Simulation summary

rMS-RPBEl run on VHf3S4Te4 [P3m1] finished: net magnetization = 0.10 μB/atom
BLYP run on FePd4Si2 [R-3m], on the lattice of FeRh4Si2 finished: net magnetization = 0.37 μB/atom
r²SCAN+rVV10 run on V2Cu3Pd3 [Fmmm] finished: net magnetization = 0.66 μB/atom
GGA-PBEsol run on Co3Cu3Bi2 [Amm2] finished: net magnetization = 0.53 μB/atom
TASK run on ordered Mg0.5Zn0.5CuO2 [Pmm2] finished: net magnetization = 0.16 μB/atom
MS0 run on NbVCl6 [Fm-3m] finished: net magnetization = 0.25 μB/atom
r²SCAN run on La2MnAlSe6 [Fm-3m] finished: net magnetization = 0.40 μB/atom
AM05 run on LuFeNO [P4/mmm], ↑↓↑↓ spin order finished: net magnetization = 0.00 μB/atom
LC-ωPBE run on C14H12CoN2O10 [P-1], at 4 GPa finished: net magnetization = 0.08 μB/atom
GAM run on Ba3CoNb2O9 [P-3m1], [0001], [11-20] shear strain component = +2.25% finished: net magnetization = 0.20 μB/atom [experimental value: unstrained Ba3CoNb2O9 (P-3m1): saturation moment per atom 0.1 μB (powder, in a saturating field, 0.5 K, SQUID magnetometry)]
GGA-PBEsol run on Li4CrFe3O8 [P2/m], -2.4% (001) biaxial strain, out-of-plane dimension fixed finished: net magnetization = 0.37 μB/atom
PBE+U run on Gd2Cr15Fe2 [R-3m] finished: net magnetization = 1.00 μB/atom